Computed values

YScN2 in C2/m, (010) surface, 6.6 Å film; PET-MAD-S 1.6 (machine-learned potential); surface energy per unit area: 2.26 J m⁻²
MoSSe, 2D form; r2SCAN meta-GGA; electron affinity: 4.21 eV
Si$_4$C$_3$Ge in P$\bar{4}$3m, No. 215; DFT (PBEsol) (remark: doubtful); electronic density of states near the Fermi level (within about 0.4 eV): 0.122 states/eV per atom
HgZnTe2 in R3m, Al substituting for Zn, 1 in 7; DFT (PBEsol); substitution energy: 0.77 eV
Mg5ZnO6 in Cmmm; SevenNet-0 (machine-learned potential); V/N: 9.7 Å³/atom
WMo$_2$ in Fmmm, No. 69, (0 0 1) surface plane, film 13.3 angstroms in thickness; WC; electronic density of states near the Fermi level (within about 0.2 eV): 0.757 states/eV per atom
NiAgIn$_4$ in I422, No. 97; SevenNet-0 (machine-learned potential); V/N: 21.2 Å³/atom
YSc2N3 in C2/m, (010) surface, 9.9 Å film; PBE0; computed band gap E$_g$: 2.26 eV
diamond-cubic Ge in Fd-3m; r2SCAN meta-GGA; length of lattice vector a: 5.675 angstrom; ρ: 5.280 g/cm3; avg. NN distance r$_{NN}$: 2.457 angstrom; mean interatomic distance between germanium and its 4 nearest neighbouring atoms: 2.457 angstrom; vs measured: a = 5.658 Å (diamond cubic, high purity), density 5.4 g/cm³ (printed as specific gravity)
fcc Cd, (0 0 1) surface plane, film 11.3 angstroms in thickness; revPBE+D3(BJ); surface energy per unit area: 1.04 J m⁻²; vs measured: Cd (phase not stated): mean surface energy 0.67 J/m² (573 K)
BiSbTe$_3$ in R3m, No. 160, 2D form, 3 layers thick; PBE+D3(BJ) (remark: doubtful); ionisation energy: 4.77 eV
Ga$_3$AlAs$_4$ in P3m1, No. 156, (11$\bar{2}$0) surface plane, film 6.1 angstroms in thickness; CHGNet 0.3.0+D3(BJ) (machine-learned potential); surface energy per unit area: 0.54 J m⁻²
TiSiC$_2$ in R3m, No. 160; DFT-LDA; computed band gap E$_g$: 1.21 eV
SnSSe in P$\bar{3}$m1, No. 164, selenium-site bismuth (BiSe), at a (0001) biaxial strain of -0.8% (ordered structure's axes), site fraction 1/8; PBE+D3(BJ); length of lattice vector a: 3.725 angstrom; lattice parameter c: 12.09 angstrom; average bond length at the dopant site (3 nearest neighbors): 3.157 angstrom; change in cell volume per atom: 1.543 %
NbMoS4 in C2/m; DFT-LDA (remark: doubtful); electronic density of states near the Fermi level (within about 0.4 eV): 0.447 states/eV per atom
TlTaS$_3$ in Pnma, No. 62; DFT (PBEsol); computed minimum direct energy gap: 0.222 eV; vs measured: band gap 0.78 eV (chain structure of edge-sharing double octahedra, powder, optical measurement)
SnSi$_2$Ge$_3$ in P3m1, No. 156, (11$\bar{2}$0) surface plane, hydrogen-terminated film, 4.0 Å thick; DFT (PBE); computed band gap E$_g$: 2.01 eV
TaNbO5 in P21/m, (010) surface, 9.6 Å film; DFT (PBE); electron affinity: 4.04 eV
Hg$_3$PbS$_4$ in Pm$\bar{3}$m, No. 221; DFT (PBEsol); electronic density of states near the Fermi level (within about 0.4 eV): 0.256 states/eV per atom; Hill-averaged shear modulus G$_H$: 25.99 GPa; E$_{VRH}$: 69.76 GPa; maximum phonon frequency at Γ (simulation cell): 230.0 cm-1
Hf$_3$N$_4$ in Fd$\bar{3}$m, No. 227; DFT (PBE); CBM effective mass: 0.27 m0
ScAg2 in I4/mmm, (110) surface, 5.0 Å film; r2SCAN meta-GGA (remark: doubtful: it includes the strain energy of another functional's geometry); surface energy per unit area: 1.17 J m⁻²
Pb$_3$CdTe$_4$ in C2/m, No. 12, (1 0 0) surface plane, film 14.6 angstroms in thickness; r2SCAN meta-GGA; electron affinity: 3.23 eV
anti-NiAs-type RhB, boron-site sulfur (SB), 1 of 16 replaced; DFT (PBE) (remark: doubtful: it includes the strain energy of another functional's geometry); substitution energy: 2.96 eV
InGa$_2$Al$_2$As$_5$ in Cm, No. 8, neutral missing arsenic atom (VAs) (next to 4 Ga), 30-atom supercell, elemental reference states; DFT-LDA (remark: doubtful: it includes the strain energy of another functional's geometry); defect formation energy: 3.43 eV
PbZnSSe in P3m1, No. 156; PBE+D3(BJ); computed widest gap in the density of states around E$_F$: 0.247 eV; computed E$_{LUMO}$ − E$_{HOMO}$: 0.247 eV
Cd$_3$Hg$_3$Se$_2$STe$_3$ in Cm, No. 8; DFT (PBEsol); ρ: 6.801 g/cm3; avg. NN distance r$_{NN}$: 2.635 angstrom; length of lattice vector a: 7.676 angstrom; cell parameter along the b axis: 13.30 angstrom; lattice parameter c: 7.669 angstrom; β angle of the conventional unit cell: 109.5 degrees
Sc$_2$InN$_3$ in I4/mmm, No. 139, neutral missing scandium atom (VSc), 30 atoms/cell; DFT (PBE) (remark: doubtful: the moment doesn't fit the electron count, so bands are partly filled on this k-mesh); computed widest gap in the density of states around E$_F$: 1.022 eV; computed E$_{LUMO}$ − E$_{HOMO}$: 0.000 eV
Hf$_3$TiS$_8$ in P2/m, No. 10, neutral missing sulfur atom (VS) (site 1 of 3), 24 atoms/cell; r2SCAN+D3(BJ); computed widest gap in the density of states around E$_F$: 1.272 eV; computed E$_{LUMO}$ − E$_{HOMO}$: 0.056 eV
MgO in Fm-3m; PBEsol+U; maximum phonon frequency at Γ (simulation cell): 536.6 cm-1
NbSn$_2$S$_3$Se$_3$ in P3m1, No. 156; PBE+D3(BJ); length of lattice vector a: 3.623 angstrom; lattice parameter c: 17.64 angstrom; ρ: 5.494 g/cm3; avg. NN distance r$_{NN}$: 2.602 angstrom; mean interatomic distance between niobium and its 6 nearest neighbouring atoms: 2.629 angstrom
Li$_2$O in Fm$\bar{3}$m, No. 225, (1 1 1) surface plane, film 8.0 angstroms in thickness; DFT (PBEsol) (remark: doubtful: it includes the strain energy of another functional's geometry); surface energy per unit area: 0.63 J m⁻²
Ti in Fm$\bar{3}$m, No. 225; DFT (PBEsol); length of lattice vector a: 4.053 angstrom; vs measured: Ti (fcc, Fm-3m): a = 4.116 Å (film, nanostructure, nanocrystalline, ECR plasma sputtered on NaCl, X-ray and electron diffraction)